ScAlN2 (space group P3m1) was studied in SevenNet-l3i5 (machine-learned potential), where its average volume per atom equals 12.6 A^3/atom.
HfO6Se2 (space group P21/c) was studied in SevenNet-l3i5 (machine-learned potential), where its formation enthalpy equals -1.72 eV per atom.
Within DFT-LDA, ordered In0.5Al0.5P (space group R3m) is found to have a directional harmonic mean hole mass ⟨1/mh*⟩⁻¹ of 0.255 mₑ.
Within vdW-DF, TiSnS4 (space group P2/m) is found to have a density of states within about 0.2 eV of the Fermi energy of 0.208 states/eV per atom.
A sheet of VOBr (+1.5% biaxial strain in its plane) was studied in BLYP, where its calculated bandgap equals 0.00 eV.
Within DFT (PBE), alpha-CNa2O3 is found to have an average volume per atom of 12.8 A^3/atom. In experiments on CNa2O3 (C2/m), the volume is 11.56 Å³/atom (295 K, diffraction).
A free-standing 2D crystal of GeS was studied in DFT (PBE) (remark: without LO-TO splitting), where its highest optical phonon frequency at Γ equals 335 cm⁻¹.
Within DFT (PBEsol), CuAlCl4 (space group P-42c) (+0.5% uniaxial strain along [001]) is found to have a unit-cell edge length a of 5.387 Å, a lattice parameter c of 9.925 Å, a D_calc of 2.679 g/cm³, a ⟨dNN⟩ of 2.181 Å, a shortest bond length from Cl to its first coordination sphere of 2.158 Å and a d_max from Cl to its first coordination shell of 2.297 Å. When unstrained CuAlCl4 (P-42c) is measured, a = 5.441, c = 10.113 Å (single crystal, single-crystal X-ray diffraction).
FK (space group Fm-3m) (at p = 4 GPa) was studied in optB88-vdW, where its average electron effective mass equals 0.52 mₑ.
Within DFT (PBE), W3MoO12 (space group P4mm) (+1.6% biaxial strain in the (001) plane) is found to have a unit-cell edge length a of 5.434 Å, a lattice parameter c of 7.921 Å, a D_calc of 5.959 g/cm³, a ⟨dNN⟩ of 1.848 Å, a shortest bond length from W to its first coordination sphere of 1.759 Å and a d_max from W to its first coordination shell of 1.938 Å.
Within DFT (PBEsol), ordered Mg0.5Zn0.5O (space group Pmc21) is found to have a unit-cell edge length a of 3.273 Å, a b lattice parameter of 5.613 Å, a lattice parameter c of 5.163 Å, a D_calc of 4.261 g/cm³, a ⟨dNN⟩ of 1.968 Å and a shortest bond length from O to its first coordination sphere of 1.962 Å.
Within PET-OMAD-S (machine-learned potential), Ag3Au3Sn2 (space group Pmm2) (+0.8% uniaxial strain parallel to [010]) is found to have an E_strain of 0.244 meV per atom and a tension-positive uniaxial stress of 0.493 GPa.